Computed values

Nb$_{4}$MoSe$_{10}$ [R3m] was studied in r2SCAN meta-GGA, where its volume equals 23.1 Å³/atom.
Within RPBE, the alpha-WSi$_{2}$(110) surface (remark: on (110), C next to W, O to Si and W) is found to have an energy of CO2's fragments side by side in RPBE of -1.68 eV.
Within HSE06 hybrid DFT, InSbSe [P$\bar{3}$m1] is found to have a computed least direct gap of 0.43 eV.
Mn14FeGa [Cmmm] was studied in r2SCAN meta-GGA, where its shear modulus equals 54 GPa and its Young's modulus equals 135 GPa.
Within r²SCAN+rVV10, KTl$_{2}$BS$_{3}$ [P2$_{1}$/m] is found to have an energy of formation of -0.76 eV/atom.
TbAgSe$_{2}$ [I4$_{1}$md] was studied in r2SCAN meta-GGA, where its density-of-states mass of the electrons equals 0.23 mₑ, its density-of-states mass of the holes equals 1.69 mₑ, its electrons' least distance to the next band, among the states near their edge equals 0.17 eV, its electron mass in the lightest direction equals 0.15 mₑ, its electron mass in the heaviest direction equals 0.30 mₑ and its distance from the electrons' edge to the other spin's equals 0.00 eV.
the Ga$_{2}$AlAsTe$_{3}$(010) surface [Cm] was studied in r2SCAN meta-GGA, where its surface energy equals 0.47 J/m2.
SrCu$_{2}$O$_{3}$ [Cmmm] was studied in r2SCAN meta-GGA, where its net moment equals 0.00 μB/atom.
The (111) surface of La2Al3Si [Pmm2] was studied in the study of adsorption in BEEF-vdW (on RPBE's structures), where its spread of the adsorption energy of H over BEEF-vdW's ensemble equals 0.12 eV, its spread of the adsorption energy of S over BEEF-vdW's ensemble equals 0.23 eV and its spread of the adsorption energy of H less that of S over BEEF-vdW's ensemble equals 0.16 eV.
Within r2SCAN meta-GGA, the MgCo$_{6}$Ge$_{6}$(11$\bar{2}$0) surface [P6/mmm] (no spin) is found to have a surface energy of 1.70 J/m2.
Within r2SCAN meta-GGA, the Ag$_{7}$In$_{6}$(10$\bar{1}$1) surface [R$\bar{3}$m] is found to have a work function of 4.28 eV.
Within r²SCAN+rVV10, the Zn$_{3}$Bi$_{4}$Sb$_{2}$(21$\bar{1}$) surface [P$\bar{1}$] is found to have a surface energy of 0.41 J/m2.
the Cu$_{5}$Zn$_{4}$Te$_{3}$O$_{18}$(310) surface [C2/c] was studied in r2SCAN meta-GGA, where its surface energy equals 0.84 J/m2.
In$_{3}$VO$_{6}$ [Ia$\bar{3}$] was studied in r²SCAN+U, where its energy of formation equals -2.05 eV/atom.
Pt$_{7}$InSi$_{2}$ [I4/mmm] was studied in RPBE, where its adsorption energy of H by RPBE equals -0.35 eV.
Within r²SCAN+rVV10, NpRhGa5 [P4/mmm] is found to have a largest atomic moment of 3.46 μB, a magnetisation of 0.00 T, a size of the spin polarisation at Fermi level of 0.00 % and a lead of parallel spins over the best other order of -271 meV per magnetic atom. Experimentally, it has an ordered moment of 0.6 μB (single crystal, for Np, along [110], just below the first-order transition TN2, neutron diffraction).
Within r²SCAN+rVV10, the Ni$_{3}$B(001) surface [Pnma] (no spin) is found to have a surface energy of 2.90 J/m2.
Within r2SCAN meta-GGA, the LiCa$_{4}$B$_{3}$N$_{6}$(321) surface [Im$\bar{3}$m] (remark: may be polar) is found to have a surface energy of 1.36 J/m2.
Sr$_{16}$Ni$_{15}$RuO$_{48}$ [P1] was studied in r²SCAN+U (remark: the magnetic order is undecided), where its net moment equals 0.03 μB/atom.
K$_{2}$SnBi [Pbcm] was studied in r²SCAN+rVV10, where its elongation of the equilibrium shape equals 1.02, its flatness of the equilibrium shape equals 1.104, its share of the equilibrium shape on its main form of face equals 28 %, its mean surface energy of the equilibrium shape equals 0.38 J/m², its formation energy of a 5 nm particle equals -0.349 eV per atom and its sphericity of the equilibrium shape equals 0.95.
The (112) surface of SrNiSn3 [I4mm] was studied in RPBE (remark: on the Ni side of (112), C next to Ni, O to Sn and Sr), where its barrier to splitting gaseous CO2 in RPBE equals 0.749 eV, its barrier to splitting adsorbed CO2 in RPBE equals 1.17 eV and its transition-state energy for splitting CO2 in RPBE equals 0.75 eV.
Mg$_{2}$AsN$_{3}$ [Cmc2$_{1}$] was studied in r²SCAN+rVV10, where its energy of formation equals -0.71 eV/atom.
Ti3NbC4 [Cmmm] was studied in r²SCAN+rVV10, where its density equals 5.69 g/cm³, its energy above competing phases equals 1 meV/atom, its cohesive energy equals 7.50 eV/atom and its states at Fermi level equals 0.22 per eV per atom.
the RuNbO$_{4}$(112) surface [I4$_{1}$md] was studied in r²SCAN+rVV10, where its surface energy equals 1.74 J/m2.
K$_{2}$HgO$_{2}$ [I4/mmm] was studied in r2SCAN meta-GGA, where its volume equals 21.2 Å³/atom. As measured, it has a volume of 21.47 Å³/atom (diffraction).
the Mg$_{2}$MnGa$_{3}$(112) surface [Cmcm] was studied in r2SCAN meta-GGA, where its work function equals 3.78 eV.
Within r2SCAN meta-GGA, Y$_{16}$C$_{28}$O [P1] (no spin) is found to have a computed least direct gap of 1.02 eV.
Zn$_{15}$OsO$_{16}$ [P1] was studied in r2SCAN meta-GGA, where its volume equals 12.0 Å³/atom.
HfBr [R$\bar{3}$m] was studied in r²SCAN+D4, where its density equals 8.73 g/cm³, its energy above competing phases equals -106 meV/atom and its states at Fermi level equals 0.12 per eV per atom.
Within HSE06 hybrid DFT, Ba4Nb2O9 [P63/m] is found to have a computed band gap of 5.22 eV.
Within RPBE, Cu$_{2}$Ag [I4/mmm] (remark: on (001)) is found to have a double layer's capacitance in RPBE of 17.2 μF/cm² and a potential of zero charge in RPBE of -0.60 V.
Within RPBE, the (001) surface of UFeIr2 [P4/mmm] (slab: large) is found to have an adsorption energy of O by RPBE of -0.90 eV.